HSE gives Cs2RbRhCl6 (space group Fm-3m, No. 225) (applied [110]–[001] shear of +4.5%) a calculated direct gap Eg,dir of 3.503 eV.
r2SCAN+SOC gives Nb3Ru6In2Ga (space group Immm) an average DOS within approximately ±0.4 eV of the Fermi level of 0.195 states/eV per atom and an energy of mixing ΔE_mix (reference states: NbRu2Ga and NbRu2In, both in space group Fm-3m) of 7.559 meV per atom.
DFT-LDA gives Mn2Fe4Al3In3 (space group I4/mmm, No. 139) a magnetic moment of 0.9 μB/atom.
GGA-PBEsol predicts that BaMg2P2 (space group Fddd, No. 70) has a cell volume per atom of 25 Å³/atom.
EAM (force field) gives TaNi5 (space group P-62m, No. 189) (under uniaxial strain of -4.5% in the [0001] direction) a lowest Γ-point phonon frequency excluding acoustic modes (imaginary reported as negative) of 148.8 cm-1.
PET-MAD-S 1.6+D3(BJ) (machine-learned potential) gives thortveitite (Sc2Si2O7) (space group C2/m, No. 12) a Tr(κL)/3 at room temperature of 9.617 W/(m·K) and a directionally averaged lattice thermal conductivity at room temperature without isotope scattering of 9.631 W/(m·K). In the lab, it shows a thermal conductivity of 9.3 W/(m K) (polycrystal, 295 K, steady-state thermoreflectance).
PET-MAD-S 1.6 (machine-learned potential) predicts that Nb2Pt (space group I4/mcm) (at 9 GPa) has a lowest Γ-point phonon frequency excluding acoustic modes (imaginary reported as negative) of 91.07 cm-1.
PET-MAD-S 1.6 (machine-learned potential) gives LaLuSeS (space group Cm, No. 8) a cell volume per atom of 24 Å³/atom.
AM05 gives Au2AgGa2 (space group P-3m1, No. 164) an average DOS within approximately ±0.2 eV of the Fermi level of 0.262 states/eV per atom.
r²SCAN gives KNaZr2O6 (space group Cm, No. 8) (remark: doubtful: two programs disagree under PBEsol) a hole eff. mass (directional harmonic avg.) of 6.187 m_0.
PET-OMat-S (machine-learned potential) predicts that CdIn2SiN4 (space group I-42m, No. 121) has an elastic stiffness constant C44 of 93.94 GPa, a ν (Hill average) of 0.296, a longitudinal wave speed cL in a polycrystal of 5.975 km/s, a polycrystalline transverse sound velocity of 3.216 km/s and a Debye temperature from elastic wave velocities of 443.0 K.
PBEsol+SOC gives Fe6ZnGe (space group P4/mmm, No. 123) an average DOS within approximately ±0.2 eV of the Fermi level of 0.528 states/eV per atom, a largest atomic spin magnetic moment of 2.444 μ_B and a maximum absolute local orbital moment of 0.061 μ_B.
r²SCAN gives Ba3Sr4O7 (space group Immm, No. 71) (under uniaxial strain of -1.2% in the [001] direction) a lowest Γ-point phonon frequency excluding acoustic modes (imaginary reported as negative) of 57.27 cm-1, an average ε∞ of 3.704 and an orientationally averaged refractive index in the long-wavelength limit of 1.925.
rVV10 predicts that La2CuAl3 (space group Cm, No. 8) (remark: doubtful: it includes the strain energy of another functional's geometry) has an E_f of -0.4 eV/atom.
GGA-PBEsol predicts that Ta3Be2 (space group P4/mbm, No. 127) has an elastic stiffness constant C33 of 301.8 GPa, an elastic stiffness constant C44 of 125.2 GPa, a ν (Hill average) of 0.264, a longitudinal wave speed cL in a polycrystal of 5.048 km/s, a polycrystalline transverse sound velocity of 2.860 km/s and a Debye temperature from elastic wave velocities of 394.5 K.
r²SCAN gives Au3Cu (space group Pm-3m) (-1% biaxial strain in the (110) plane) a D_calc of 16.95 g/cm3, a nearest-neighbor distance averaged over all atoms of 2.808 Å, a minimum distance from Au to its nearest neighbors of 2.808 Å, a longest center-to-vertex distance in the Au coordination polyhedron of 2.876 Å and an out-of-plane strain normal to (110) of 1.401 %.